Calculated properties

Compound & Space group & System & lab value & Theory & Remark & Result \\
\hline
Ge4SnTe5 & Immm, #71 & - & - & HSE06 & doubtful: the gap is so narrow that the bands may be inverted & reciprocal of the direction-averaged inverse hole effective mass 0.029 mₑ \\
Au5AgPt2 & I4/mmm, #139 & - & - & r2SCAN & - & a-axis lattice constant 5.788 angstrom; length of lattice vector c 8.051 angstrom; ρ_calc 18.26 g/cm³; mean nearest-neighbour distance 2.870 angstrom; Pt–neighbour distance averaged over the 12 closest atoms 2.878 angstrom \\
Cu2AuIr & R3m, #160 & - & - & HISS & - & electronic DOS in a window of about ±0.2 eV centered on the Fermi energy 0.439 states/eV per atom; average electron speed at the Fermi level 6.471 10⁵ m/s \\
As4O7 & P-1 & - & - & HSE06 & - & V/N 14.3 Å^3/atom \\
Th4N4ClF3 & Cm, #8 & - & - & r2SCAN+SOC & doubtful & conduction-band effective mass 1.14 mₑ \\
Al2GaN3 & P63mc, #186 & +0.5% (0001) biaxial strain & Al2GaN3 (alloy, P63mc): band gap 4.87 eV (film, optical transmittance and reflectance) & HSE03 & - & calculated minimum direct energy gap 4.309 eV \\
Cr2TaC2N & Amm2, #38 & - & - & rMS-RPBEl & - & V/N 9.2 Å^3/atom \\
Zn3Be3S4Te2 & P3m1, #156 & - & - & PBEsol+D3 & - & reciprocal of the direction-averaged inverse hole effective mass 0.351 mₑ \\
SnIrNiTi & I-4m2, #119 & in the TiIrRhSn lattice & - & PBEsol & - & maximum spin magnetic moment on a single atom 0.443 μ_B \\
MoW2Ta & Imm2, #44 & - & - & optPBE-vdW & - & formation enthalpy -0.10 eV atom⁻¹ \\
Co3YB2 & P6/mmm, #191 & at 10 GPa & Co3YB2 (P6/mmm) at ambient pressure: a = 5.031, c = 3.036 Å (polycrystal, powder XRD) & r2SCAN & - & a-axis lattice constant 4.935 angstrom; length of lattice vector c 2.910 angstrom; ρ_calc 7.772 g/cm³; mean nearest-neighbour distance 2.172 angstrom; shortest center-to-vertex distance in the Co coordination polyhedron 2.036 angstrom; maximum distance from Co to its first-shell neighbors 2.036 angstrom \\
Sc3Se2S & Cmcm, #63 & - & - & SevenNet-l3i5 (machine-learned potential) & - & K0 85 GPa \\
PbHfSe3Te & P3m1, #156 & +0.8% (0001) biaxial strain & - & SCAN+rVV10 & - & V/N 28.1 Å^3/atom \\
Ge9Sn5 & R3m & - & - & r2SCAN & doubtful; metallic, and in good metals electrons carry most of the heat; the lattice part leaves out scattering by electrons, so may be too high & lattice thermal conductivity parallel to c (300 K) 16.39 W/m-K \\
NaGeP & P3m1, #156 & - & - & PET-MAD-S 1.6+D3(BJ) (machine-learned potential) & - & K0 47 GPa \\
TiZrAs & I4/mmm, #139 & at 15 GPa & - & r2SCAN & - & V/N 16.2 Å^3/atom \\
SnPtSeS2 & C2/m, #12 & - & - & r2SCAN+rVV10 & - & shortest center-to-vertex distance in the S coordination polyhedron 2.345 angstrom; maximum distance from S to its first-shell neighbors 2.441 angstrom \\
Cu2Rh & Fd-3m, #227 & - & - & HSE12s & - & V/N 12.6 Å^3/atom \\
AlGa4N4As & I-4m2, #119 & at 20 GPa & - & HSE06 & - & calculated band-gap energy 0.00 eV \\
IrPSe & Pmn21 & - & - & PBEsol & doubtful & conduction-band effective mass 0.54 mₑ \\
Hf4CuGaC2 & P-6m2 & - & - & HSE12 & - & calculated band-gap energy 0.00 eV \\
Ba4Si2SeS7 & P1, #1 & - & - & PBEsol & - & minimum optical phonon frequency ω_min at the Γ point (imaginary modes negative) 54.17 cm⁻¹; orientationally averaged electronic relative permittivity εr,∞ 5.216; n_avg (long-wavelength limit, mean over directions) 2.284 \\
CuPtTiMg & F-43m, #216 & - & - & r2SCAN & - & V/N 15.0 Å^3/atom \\
SnCaKRbO4 & P2/m, #10 & +1.5% (001) biaxial strain & - & r2SCAN & - & strain energy 4.359 meV atom⁻¹; average of the two in-plane principal stresses (tension taken as positive) 2.961 GPa \\
Al2Cu4HfCa & P-6m2, #187 & - & - & MACE-MPA-0 (machine-learned potential) & - & VRH shear modulus G 41.76 GPa; Hill Young's modulus EH 105.7 GPa; stiffness matrix element C11 161.2 GPa; stiffness matrix element C12 64.39 GPa; stiffness matrix element C13 46.95 GPa; stiffness matrix element C33 82.02 GPa \\
bismuth tantalate & I41/amd, #141 & - & BiTaO4 (P-1): band gap 3.06 eV (powder, UV-vis diffuse reflectance) & LAK & - & calculated band-gap energy 3.56 eV \\
AlGa2P2As & I-4m2, #119 & - & - & PET-OMat-S (machine-learned potential) & - & stiffness matrix element C44 57.49 GPa; Poisson's ratio (Hill) 0.243; Vickers hardness HV from an empirical formula 6.755 GPa; vL (polycrystal) 5.847 km s⁻¹; transverse wave speed cT in a polycrystalline solid 3.407 km s⁻¹; Debye temperature from elastic constants 402.9 K \\
Al2PtRu & P4/mmm, #123 & - & - & PBEsol & - & Debye temperature from elastic constants 460.2 K \\
WTiMo2C4 & Pmm2 & - & - & PBEsol & - & V/N 10.3 Å^3/atom \\
Heusler Fe2MnSi & - & - & - & r2SCAN & - & minimum optical phonon frequency ω_min at the Γ point (imaginary modes negative) 259.6 cm⁻¹ \\
Mg6ZnO7 & R-3m & at 4 GPa & - & r2SCAN & - & a-axis lattice constant 2.954 angstrom; length of lattice vector c 50.62 angstrom; ρ_calc 4.210 g/cm³; mean nearest-neighbour distance 2.084 angstrom; shortest center-to-vertex distance in the O coordination polyhedron 2.071 angstrom; maximum distance from O to its first-shell neighbors 2.120 angstrom \\
LaRhNiP2 & I-4m2 & - & - & MACE-MPA-0 (machine-learned potential) & without LO-TO splitting & highest-frequency Γ mode without LO–TO splitting 276 cm⁻¹ \\